Computed values

| formula | space group | case | experiment | functional | remark | volume [Å^3/atom] |
|---|---|---|---|---|---|---|
| NbVB₂ | Amm2 | - | - | r2SCAN meta-GGA | - | 10.3 |
| CaZnSe₂ | I4̄2d | - | - | MACE-MPA-0 (machine-learned potential) | doubtful: it relaxed to a cell whose proportions differ from the given one's by over 8% | 27.0 |
| TiPt2S2Se4 | P3m1 | at 0.5 GPa | - | GFN1-xTB (tight binding) | doubtful: it relaxed to a cell whose proportions differ from the given one's by over 8% | 17.8 |
| NbWC₂ | Pmm2 | +3% uniaxial strain parallel to [100] | - | r2SCAN meta-GGA | - | 11.2 |
| TiNi₄Al₃ | I4/mmm | - | - | BEEF-vdW | - | 12.6 |
| Pd₇Au | Fm3̄m | - | - | GFN1-xTB (tight binding) | - | 16.2 |
| VPt2S6 | R-3 | no spin | - | rVV10 | - | 19.0 |
| AgAuGa₂Se₄ | C2 | - | - | r2SCAN meta-GGA | - | 24.7 |
| CsAgPdSe₂ | Imm2 | - | - | DFT (PBEsol) | - | 28.1 |
| HfNiSi₃ | P2/m | (100) plane strained biaxially by +0.8% | - | SevenNet-l3i5 (machine-learned potential) | - | 14.9 |
| Sr₂VPtO₆ | Fm3̄m | - | - | r2SCAN meta-GGA | - | 12.1 |
| La₂Rh₄FeBi₃ | P4̄m2 | - | - | PET-OMat-S (machine-learned potential) | not the ground state | 22.4 |
| Mn₂Ni₃Au₃ | Pmmm | - | - | MACE-MPA-0 (machine-learned potential) | - | 14.4 |
| PtCu₅Al₄ | P3m1 | (0001) plane strained biaxially by -1.2% | - | EAM (force field) | - | 13.8 |
| C16H8F6O6S2 | P-1 | at 3 GPa | C16H8F6O6S2 (P-1) at ambient pressure: volume 11.34 Å³/atom (100 K, diffraction) | rVV10 | - | 9.7 |
| C7H8S | P21 | - | - | r²SCAN+D3(BJ) | - | 10.2 |
| Ca₂OsBiO₆ | R3̄ | (0001) plane strained biaxially by -3% | - | DFT (PBEsol) | doubtful: two programs disagree under PBEsol | 13.3 |
| Ruddlesden–Popper Sr₃Ti₂O₇ | I4/mmm | (100) plane strained biaxially by +0.75% | unstrained Sr3Ti2O7 (I4/mmm): volume 12.92 Å³/atom (diffraction) | HSE06 hybrid DFT | - | 13.0 |
| Cu₂Al₃ | P3̄m1 | +2.4% uniaxial strain parallel to [11̄00] | - | DFT (PBEsol) | - | 14.6 |
| Si₅GeSn₄ | R3m | (101̄0) plane strained biaxially by -0.5% | - | DFT (PBEsol) | - | 25.6 |
| WInOI₄ | C2/m | - | - | rev-vdW-DF2 | - | 30.5 |
| NiAs-type BeTe | P63/mmc | - | - | DFT (PBEsol) | - | 18.7 |
| NbSi₆C₃Ge₄ | R3m | - | - | GFN1-xTB (tight binding) | - | 17.5 |
| CaIr₂Sn₇ | I4/mmm | - | - | DFT (PBEsol) | - | 23.0 |
| K4PtP2 | R-3m | - | - | PET-OMat-S (machine-learned potential) | - | 34.6 |
| InAl₇As₇P | Cm | at a pressure of 2 GPa | - | r2SCAN meta-GGA | - | 22.6 |
| NiAuIn3 | P2/m | - | - | DFT (PBEsol) | - | 19.5 |
| TaCoIr | P63/mmc | - | - | MACE-MPA-0 (machine-learned potential) | - | 14.0 |
| rock salt TiC | - | - | volume 10.13 Å³/atom (diffraction) | DFT (PBEsol) | - | 9.9 |
| SrB₆ | Pm3̄m | -1.5% uniaxial strain parallel to [110] | - | r²SCAN+D3(BJ) | - | 10.3 |
| CoPd2 | Immm | +1.5% biaxial strain in the (001) plane | - | r2SCAN meta-GGA | - | 14.1 |
| Fe4Ti3Si | Im-3m | - | - | DFT (PBEsol) | - | 11.7 |